Calculated properties

[DFT (r2SCAN)] Li2BeF4 [Pnma]: electronic part of the relative permittivity (εel) = 1.66
[DFT (r2SCAN)] Ba3WO5Cl2 [Imm2]: electronic part of the relative permittivity (εel) = 3.52
[DFT (r2SCAN)] orthorhombic Cd2SbI [Pna2_1]: r2SCAN high-frequency relative permittivity = 7.22
[rev-vdW-DF2] tetragonal K2PtBr4 [P4/mmm]: V/N = 33.0 Å³/atom
[DFT (PBE)] C11b TaNi2: total magnetic moment per atom = 0.00 μB/atom
[HSE06+D3] cubic K2LiScH6 [Fm-3m]: formation energy = -0.42 eV atom⁻¹
[hybrid DFT (HSE06)] tetragonal Th(CN2)2 [P4/mmm]: calculated Eg = 1.80 eV
[r²SCAN+rVV10] tetragonal Ba2OTe [P4/nmm]: V/N = 31.7 Å³/atom; vs experiment: volume 31.49 Å³/atom (200 K, diffraction)
[hybrid DFT (HSE06)] cubic LiTlO2 [Fd-3m]: calculated Eg = 2.12 eV
[DFT (PBEsol)] tetragonal CaOsB [P4/nmm]: logarithmic average phonon frequency ω_log = 16.7 meV, London penetration depth λL in the clean limit = 60 nm, superconducting coherence length in the clean limit = 1071 nm, twice the first moment of the Eliashberg function α²F(ω) = 333 meV²
[DFT (LDA)] cubic Ca3Rh4Ge4 [I-43m]: formation energy = -0.81 eV atom⁻¹
[r²SCAN+rVV10] monoclinic Ca(ClO2)2 [C2/m]: V/N = 14.0 Å³/atom; vs experiment: Ca(ClO2)2 (Ccce): volume 14.84 Å³/atom (293 K, diffraction)
[DFT (PBEsol)] LiNbO3-type MgTiO3 [R3c]: mass density = 3.93 g/cm³; vs experiment: MgTiO3 (geikielite, rhombohedral, R-3): density 3.896 g/cm³ (X-ray)
[r²SCAN, from the optical spectrum] PdGaAl [F-43m]: intraband plasma energy ħω_p = 8.71 eV
[DFT (PBEsol)] hexagonal Ba2GaSi3 [P-6m2]: mass density = 4.74 g/cm³, density of states at the Fermi energy = 0.45 per eV per atom
[r²SCAN+rVV10] rhombohedral GeSe: calculated Kane energy EP of the lowest direct interband transition = 1.20 eV, calculated optical absorption edge minus bandgap = 0.09 eV
[DFT (PBEsol)] RbAuH4 [I4/mcm], window: 1500 3000: highest Γ-point phonon frequency without LO–TO splitting = 2138 cm^-1
[DFT (r2SCAN)] orthorhombic Sr2ReO3N [Immm]: formation energy = -2.16 eV atom⁻¹
[DFT (PBEsol)] monoclinic Na2CaPbO4 [P2/m]: mass density = 5.53 g/cm³
[DFT (r2SCAN)] Ba2ZrSi2O8 [Immm]: V/N = 15.2 Å³/atom
[DFT (PBE)] Ta2W5Ru [Fmmm]: mass density = 17.61 g/cm³, energy above the lowest-energy combination of other phases = 63 meV per atom, cohesive energy (E_coh) = 8.20 eV atom⁻¹, density of states at the Fermi energy = 0.63 per eV per atom
[DFT (r2SCAN)] ThPtAg [P-6m2]: calculated Eg = 0.00 eV
[DFT (r2SCAN)] tetragonal La4MgO6Te [P4/mmm]: total magnetic moment per atom = 0.00 μB/atom
[r²SCAN+rVV10] K2Hg5Se6 [P1]: electron density-of-states effective mass = 0.19 m0, electron effective mass in the lightest direction = 0.16 m0, largest principal value of the conduction-band effective mass tensor = 0.25 m0, splitting between the lowest and next conduction bands at the conduction band minimum = 1.18 eV, DOS effective mass md* for holes = 2.07 m0, mh* along the lightest direction = 1.58 m0